First-principles data

compound & symmetry & system & experiment & functional & remark & Debye temperature Θ_D from the average sound velocity [K] \\
\hline
Sc₂BiSe & Pmmn & - & - & DFT (PBEsol) & - & 284.6 \\
In₂Al₂P₃Sb & Cm & in the Ga₂Al₂P₃Sb lattice & - & HSE06 hybrid DFT & - & 331.6 \\
Pt₅Cu₇ & Cmmm & in the Ni₅Cu₇ lattice & - & DFT (PBEsol) & - & 374.3 \\
CaCd & Pnma & - & - & r2SCAN meta-GGA & - & 194.7 \\
Sn₆SSeTe₄ & Cm & - & - & r2SCAN meta-GGA & doubtful: it relaxed to a cell whose proportions differ from the given one's by over 8% & 89.51 \\
C3Si7 & Cm & - & - & PET-OMat-S (machine-learned potential) & - & 785.7 \\
CaCdV₂O₇ & C2 & - & - & DFT (PBEsol) & - & 373.3 \\
TaMn₂Ga & Fm3̄m & - & - & r2SCAN meta-GGA & - & 329.4 \\
Ti2Au2AlGa & P-4m2 & - & - & HSEsol+SOC & - & 339.0 \\
B₄P₃Sb & Amm2 & - & - & SevenNet-l3i5 (machine-learned potential) & - & 673.7 \\
VCu₃ & Pm3̄m & - & - & DFT (PBEsol) & - & 363.1 \\
Zr₅Bi & Cmmm & - & - & DFT (PBEsol) & - & 208.3 \\
MnP-type WP & Pnma & - & Debye temperature = 472 K (single crystal, calorimetric, low-temperature specific heat) & DFT (PBEsol) & - & 444.6 \\
K₂HgSiSe₄ & I4̄2m & - & - & r2SCAN meta-GGA & - & 178.6 \\
Y₈C₂BiPb₃ & Amm2 & - & - & DFT (PBEsol) & - & 254.5 \\
BaSrLi₂S₂F₂ & P4mm & - & - & vdW-DF2 & - & 335.5 \\